First-principles data

[PET-OMat-S (machine-learned potential)] Fe3PtPdNi7 in Fmmm, Fmmm order with 80% unlike pairs: formation energy per atom = -0.10 eV/atom
[rev-vdW-DF2] AlSbSe4 in P2/m: density of states N(E) averaged over approximately E_F ± 0.2 eV = 0.439 states/eV per atom
[r²SCAN] rock-salt HgO in Fm-3m, at 4 GPa: lattice parameter along the a axis = 4.831 Å, D_calc = 12.76 g/cm^3, mean NN distance = 2.415 Å, min. Hg–1NN distance = 2.415 Å, longest Hg–X distance (X = first-shell neighbor) = 2.415 Å, volume strain ε_V = -2.711 %; vs measured: HgO (Pnma) at ambient pressure: density 11.14 g/cm³ (298 K)
[GGA-PBEsol] MoTaS2Se2, 2D slab, uniaxial strain ε_xx = +4%, x ∥ shortest lattice vector (remark: doubtful): electron work function = 5.88 eV
[GGA-PBEsol] InPd2Zn in Fm-3m: atomic volume = 15.5 Å^3/atom
[HSE06+D3(BJ)] C5H10N2Te2 in C2/c, 4 GPa: electron effective mass m* = 1.10 m₀
[r²SCAN] Ti4InPbN2 in P-6m2, -3.6% biaxial strain in the (0001) plane: out-of-plane strain normal to (0001) = 3.531 %
[PET-OMat-S (machine-learned potential)] MnNi2Bi in P4/mmm: atomic volume = 15.1 Å^3/atom
[r²SCAN] FeRh3Ni3 in I4mm, on the lattice of FeCo3Ni3: net magnetization = 0.88 Bohr magnetons per atom
[PET-MAD-S 1.6 (machine-learned potential)] Ga5CoU in P4/mmm, under biaxial strain of +1% in the (001) plane: atomic volume = 16.8 Å^3/atom; vs measured: unstrained Ga5CoU (P4/mmm): volume 17.21 Å³/atom (diffraction)
[r²SCAN+D3(BJ)] MoVS2Se2 in R3m, under biaxial strain of -0.8% in the (0001) plane: lattice parameter along the a axis = 3.217 Å, unit-cell edge length c = 37.53 Å, D_calc = 5.465 g/cm^3, mean NN distance = 2.413 Å, min. S–1NN distance = 2.341 Å, longest S–X distance (X = first-shell neighbor) = 2.400 Å
[PET-MAD-S 1.6 (machine-learned potential)] SnCuRhTi in F-43m: formation energy per atom = -0.48 eV/atom
[HSE] Ge3PbC4 in Pm (remark: doubtful: it includes the strain energy of another functional's geometry): formation energy per atom = 0.99 eV/atom
[r²SCAN] Fe3Pt2Co3 in R-3m: calculated bandgap = 0.00 eV
[DFT-LDA] Mn3N in P6322, +1.6% biaxial strain in the (10-10) plane: density of states N(E) averaged over approximately E_F ± 0.2 eV = 1.080 states/eV per atom, degree of spin polarisation around E_F = 1.66 %, maximum spin magnetic moment on a single atom = 2.551 μ_B
[GGA-PBEsol] Ti2VSi2C5 in P3m1: lowest Γ-point phonon frequency excluding acoustic modes (imaginary reported as negative) = 72.03 cm^-1